crystal & space group & theory & remark & energy of formation [eV/atom] & measured \\
\hline
NiCoAs$_2$ & P$\bar{3}$m1, no. 164 & optB86b-vdW & doubtful: it includes the strain energy of another functional's geometry & -0.3 & - \\
In4AlAs5 & R3m & LAK & - & -0.5 & - \\
ordered RuGe$_{0.5}$Si$_{0.5}$ & P2$_1$, no. 4 & LDA & doubtful: it includes the strain energy of another functional's geometry & -0.5 & - \\
Fe$_3$Mo$_3$Ge$_2$ & Pmmm, no. 47 & PBE & - & 0.0 & - \\
GaIr$_4$Zr$_2$Sr$_2$ & C2/m, no. 12 & PBE & - & -0.5 & - \\
Y$_3$Au$_3$SeS$_5$ & R3, no. 146 & PET-OMat-S (machine-learned potential) & - & -1.1 & - \\
TlAg3Se2 & C2/m & r2SCAN & - & -0.2 & TlAg3Se2 (phase not stated): formation enthalpy -113.5 kJ/mol (298 K, EMF) \\
Zr2TaTiSi8 & Cm & revPBE & doubtful: it includes the strain energy of another functional's geometry & -0.5 & - \\
AgKSiO$_3$ & C2/c, no. 15 & PBE & doubtful: it includes the strain energy of another functional's geometry & -1.8 & - \\
Sn$_2$AuSb$_2$ & C2/c, no. 15 & PBEsol & - & -0.1 & - \\
Ru$_8$Ge$_2$BP & I4mm, no. 107 & r2SCAN & - & 0.0 & - \\
TaTiN$_2$ & P$\bar{3}$m1, no. 164 & r2SCAN+SOC & doubtful: it includes the strain energy of another functional's geometry & -1.3 & - \\
Hf3S2Se2Te2 & C2/m & PET-OMAD-S (machine-learned potential) & doubtful: it includes the strain energy of another functional's geometry & -1.2 & - \\
TaZrC$_2$ & R$\bar{3}$m, no. 166 & PBEsol & - & -0.9 & - \\
Cd2SeSO8 & Pm & PBE & - & -1.1 & - \\
Al$_4$NiCuCo$_2$Ru$_4$ & C2/m, no. 12 & LAK & doubtful: it includes the strain energy of another functional's geometry & -0.3 & - \\
Ga2TeSe & P63mc & optB88-vdW & doubtful: it includes the strain energy of another functional's geometry & -0.4 & - \\
IrSbS & Pmn21 & PET-OMat-S (machine-learned potential) & - & -0.4 & - \\
Ba2Sr3Ta2Nb2O15 & P3m1 & r2SCAN & - & -3.3 & - \\
monoclinic cobalt monogermanide & C2/m, no. 12 & PBE & doubtful: it includes the strain energy of another functional's geometry & -0.2 & - \\
HfO2 & P42/nmc & AM05 & doubtful: it includes the strain energy of another functional's geometry & -3.5 & HfO2 (P21/c): formation enthalpy -1145 kJ/mol (298 K, Barin thermochemical tables) \\
SrCaPbSnO6 & Cm & LDA & doubtful: it includes the strain energy of another functional's geometry & -2.3 & - \\
Li2CN2 & I4/mmm & LDA & doubtful: it includes the strain energy of another functional's geometry & -0.8 & - \\
HfZrAs2 & P-6m2 & MACE-MPA-0 (machine-learned potential) & - & -1.1 & - \\
Pb$_3$Sr & Pm$\bar{3}$m, no. 221 & SCAN & doubtful: it includes the strain energy of another functional's geometry & -0.5 & - \\
CdZn3Te4 & Pm & rev-vdW-DF2 & doubtful: it includes the strain energy of another functional's geometry & -0.4 & - \\
CrSiTe$_3$ (chromium silicon tritelluride) & R$\bar{3}$, no. 148 & PBE & doubtful: it includes the strain energy of another functional's geometry & -0.2 & - \\
AsI$_3$ (arsenous iodide) & R$\bar{3}$, no. 148 & rev-vdW-DF2 & doubtful: it includes the strain energy of another functional's geometry & -0.5 & formation enthalpy -58.2 kJ/mol, or -0.1508 eV/atom (298 K) \\
Cd2InGa3S8 & C2 & PBEsol & - & -0.7 & - \\
Pd$_2$NiPt$_2$ & Cm, no. 8 & PET-OMat-S (machine-learned potential) & - & 0.0 & - \\
ordered Na$_{0.5}$Li$_{0.5}$ScTe$_2$ & P4/mmm, no. 123 & PBE & - & -1.0 & - \\
ordered CuInS$_{0.5}$Se$_{1.5}$ & C2, no. 5 & PBEsol & - & -0.4 & - \\